Computed values

In$_{6}$P$_{5}$Sb (Cm, monoclinic) (uniaxial strain ε = -0.5% along [100]) was studied in PBEsol, where its volume equals 26.7 Å³ per atom.

Within SCAN, Nb$_{5}$ZrN$_{6}$ (R32, rhombohedral) is found to have a calculated band gap of 0.00 eV.

ScInO$_{3}$ (P2/m, monoclinic) was studied in PBE, where its hole mass (harmonic mean over directions) equals 0.630 m_e.

Within MEAM (force field), Pd (Fd-3m) is found to have a volume of 16.1 Å³ per atom. When Pd (Fm-3m) is measured, the volume is 14.75 Å³/atom (diffraction).

Al$_{2}$SiO$_{5}$ (Cmcm, orthorhombic) was studied in LDA (remark: doubtful: it includes the strain energy of another functional's geometry), where its energy relative to the Pnma structure equals 51.21 meV/atom.

ordered Ta$_{0.5}$Nb$_{0.5}$P (Imm2, orthorhombic) (under biaxial strain of -1.6% in the (001) plane) was studied in SevenNet-l3i5 (machine-learned potential) (remark: without LO-TO splitting), where its highest zone-center phonon equals 332 cm⁻¹.

Within PBE, ordered InGa$_{0.5}$Al$_{0.5}$O$_{3}$ (R3, rhombohedral) (+2.4% biaxial strain in (0001), no Poisson relaxation) is found to have an energy relative to the unstrained cell of 16.82 meV/atom and a mean in-plane stress, positive in tension of 9.998 GPa.

MgPtO$_{2}$ (R$\bar{3}$m, rhombohedral) was studied in SevenNet-l3i5 (machine-learned potential), where its lowest optical phonon at the zone centre (negative if imaginary) equals 114.7 cm⁻¹.

MoTaN$_{2}$ (P$\bar{6}$m2, hexagonal) (at the lattice parameters of TaNbN$_{2}$) was studied in PBE, where its density of states within about 0.2 eV of the Fermi level equals 0.496 states/eV per atom and its mean Fermi velocity equals 4.413 10⁵ m/s.

Nb$_{2}$Ta$_{2}$TiN$_{5}$ (R3m, rhombohedral) (at 8 gigapascals) was studied in PBE, where its lattice constant a equals 3.071 Å, its lattice constant c equals 37.86 Å, its density equals 10.72 g/cm³, its mean distance to the nearest neighbour equals 2.162 Å, its shortest distance from N to its first shell of neighbours equals 2.110 Å and its longest distance from N to its first shell of neighbours equals 2.208 Å.

ZnGeN$_{2}$ (P$\bar{6}$m2, hexagonal) was studied in LDA, where its density of states within about 0.2 eV of the Fermi level equals 0.394 states/eV per atom and its mean Fermi velocity equals 3.183 10⁵ m/s.

ordered Sn$_{0.625}$Ge$_{0.125}$Si$_{0.25}$ (Cm, monoclinic) was studied in PET-OMat-S (machine-learned potential), where its lowest optical phonon at the zone centre (negative if imaginary) equals 36.80 cm⁻¹.

Sn$_{3}$S$_{4}$Se$_{2}$ (P$\bar{3}$m1, trigonal) was studied in optB88-vdW, where its volume equals 24.8 Å³ per atom.

Within SevenNet-0 (machine-learned potential), SrHfTa2O8 (Cm) (-0.75% biaxial strain in the (001) plane) is found to have a mean in-plane stress, positive in tension of -2.878 GPa.

NiCr$_{3}$Ag$_{4}$O$_{8}$ (P2/m, monoclinic) was studied in PBE+U, where its volume equals 11.7 Å³ per atom.

face-centered cubic Ti was studied in r2SCAN, where its bulk modulus equals 114 GPa. Measurements on Ti (P63/mmc) find a bulk modulus of 108 GPa (polycrystal, annealed, commercial purity).

Within PBEsol, cubic TiSrO$_{3}$ is found to have a volume of 11.9 Å³ per atom. Measurements on it find a volume of 11.91 Å³/atom (diffraction).

Cu$_{2}$NiCo (P3m1, trigonal) (under biaxial strain of -2% in the (0001) plane) was studied in PBE, where its volume equals 11.1 Å³ per atom.

Within PBEsol, delta-CuTi (P4/mmm, tetragonal) (uniaxial strain ε = +3.6% along [100]) is found to have a mean Fermi velocity of 4.027 10⁵ m/s, an energy relative to the unstrained cell of -0.456 meV/atom and a uniaxial stress, positive in tension of 0.424 GPa.

Within MEAM (force field), NiCoFe$_{2}$ (P4mm, tetragonal) is found to have a bulk modulus of 194 GPa.

Within optB88-vdW, ordered W$_{0.5}$Mo$_{0.5}$Te$_{2}$ (P$\bar{6}$m2, hexagonal) (+1.5% biaxial strain in (0001), no Poisson relaxation) (remark: without LO-TO splitting) is found to have a highest zone-center phonon of 267 cm⁻¹.

hexagonal WSi2 (P6222) (+1% biaxial strain in the (11-20) plane) was studied in r2SCAN, where its volume equals 13.6 Å³ per atom. Experiment gives unstrained WSi2 (I4/mmm) a volume of 13.48 Å³/atom (diffraction).

NbN (I41md) was studied in r2SCAN, where its elastic constant C33 equals 646.0 GPa, its elastic constant C44 equals 221.0 GPa, its Poisson's ratio (Hill average) equals 0.203, its longitudinal speed of sound in a polycrystal equals 8.975 km/s, its transverse speed of sound in a polycrystal equals 5.476 km/s and its elastic Debye temperature equals 812.9 K. Measurements on NbN (hexagonal epsilon-NbN, P63/mmc) find a Poisson's ratio of 0.272 (ceramic, 300 K, ultrasonic interferometry), a longitudinal speed of sound of 8.77 km/s (ceramic, 300 K, ultrasonic interferometry), a transverse speed of sound of 4.91 km/s (ceramic, 300 K, ultrasonic interferometry) and a Debye temperature of 738 K (ceramic, 300 K, from elastic constants, ultrasonic interferometry).

CrNbW$_{2}$N$_{4}$ (P3m1, trigonal) (under biaxial strain of +2% in the (0001) plane) was studied in r²SCAN+rVV10, where its density of states within about 0.4 eV of the Fermi level equals 0.495 states/eV per atom, its energy relative to the unstrained cell equals 17.68 meV/atom and its mean in-plane stress, positive in tension equals 13.83 GPa.